Simulation summary

* Ti2Sn3S5Se5 (space group P3m1): r2SCAN+rVV10 calculated smallest direct gap 0.203 eV
* In3GaSe3S, nanosheet, isotropic in-plane strain of -1.5%: PBEsol (remark: doubtful) ionization energy 5.87 eV
* galena (lead(II) sulfide): r²SCAN Poisson's ratio (Hill average) 0.266, longitudinal speed of sound in a polycrystal 3.687 km/s, transverse speed of sound in a polycrystal 2.083 km/s, elastic Debye temperature 231.0 K; vs measured: Poisson's ratio = 0.27 (295 K, Voigt-Reuss-Hill average of measured elastic constants), longitudinal speed of sound = 3.649 km/s (295 K, Voigt-Reuss-Hill average of measured elastic constants), transverse speed of sound = 1910 m/s (NaCl type), Debye temperature = 227 K (200 K, calorimetric)
* ZrTi2N3 (space group C2/m), (010)-plane biaxial strain: +2.4%: PBEsol volume 10.5 Å³ per atom
* AlGa2N3 (space group Fmm2): LDA calculated smallest direct gap 1.847 eV; vs measured: AlGa2N3 (alloy, P63mc): band gap = 4.09 eV (film, photoluminescence peak)
* PbAs2Ta2O9 (space group I4/mmm): MACE-MPA-0 (machine-learned potential) volume 13.5 Å³ per atom
* Mg3Zn2CdO6 (space group Pm): PET-MAD-S 1.6+D3(BJ) (machine-learned potential) volume 12.4 Å³ per atom
* ordered Sn0.5Ge0.5O2 (space group Pmn2_1): PBE lattice constant a 3.093 Å, lattice constant b 9.342 Å, lattice constant c 4.633 Å, density 6.335 g/cm³, mean distance to the nearest neighbour 1.963 Å, shortest distance from O to its first shell of neighbours 1.911 Å
* scheelite hafnium germanate: HSE06@PBE calculated band gap 6.26 eV
* YHg (space group Pm-3m), -2% biaxial strain in the (001) plane: PBEsol volume 24.3 Å³ per atom; vs measured: unstrained YHg (Pm-3m): volume = 24.92 Å³/atom (diffraction)
* aluminum antimonide (space group F-43m), P = 0.5 GPa: GW (G₀W₀@PBE) calculated band gap 1.77 eV; vs measured: AlSb (F-43m) at ambient pressure: band gap = 1.6 eV (300 K)
* Ru6Ge2Si (space group P-6): PBE formation energy -0.06 eV per atom
* Ru2N (space group R-3m), shear strain of +3.6% between the [0001] and [1-100] directions: rSCAN density of states within about 0.2 eV of the Fermi level 1.042 states/eV per atom, mean Fermi velocity 4.346 10⁵ m/s, energy relative to the unstrained cell 2.141 meV/atom, shear stress 1.615 GPa
* Pb2HfTiO6 (space group Fm-3m), (001)-plane biaxial strain: +1%: MACE-MPA-0 (machine-learned potential) energy relative to the unstrained cell 2.609 meV/atom, mean in-plane stress, positive in tension 3.062 GPa
* PdPt (space group Fd-3m): WC (remark: doubtful: it includes the strain energy of another functional's geometry) energy relative to the R-3m order 0.720 meV/atom
* B2 MgAg (space group Pm-3m): TPSS (remark: without LO-TO splitting) highest zone-center phonon 209 cm⁻¹
* Cu2AlGaO4 (space group P312): PBE+D3 calculated band gap 1.50 eV; vs measured: CuAl0.5Ga0.5O2 (alloy, R-3m): band gap = 2.84 eV (optical absorption)
* Sc2GeSiO7 (space group Cm): MACE-MPA-0 (machine-learned potential) volume 12.3 Å³ per atom
* chromium tantalate (space group I4_1md): PBE+U formation energy -2.95 eV per atom
* MnCoSeTe, nanosheet: PBE (remark: doubtful) density of states within about 0.2 eV of the Fermi level 0.910 states/eV per atom, spin polarisation near the Fermi level 27.79 %, largest spin moment on one atom 2.990 μB
* ordered TiS0.5Se1.5 (space group P3m1), same cell size and shape as Mo2SSe3: PBE+D3(BJ) mean distance to the nearest neighbour 2.476 Å, mean distance from the Ti site to its 6 nearest neighbours 2.491 Å
* InGaN2 (space group Ima2): PBE volume 13.9 Å³ per atom
* tungsten (space group Im-3m): PBEsol+SOC density of states within about 0.2 eV of the Fermi level 0.431 states/eV per atom, mean Fermi velocity 7.969 10⁵ m/s
* TaNbN (space group P4/nmm), (110)-plane biaxial strain: +1%: PBEsol volume 13.0 Å³ per atom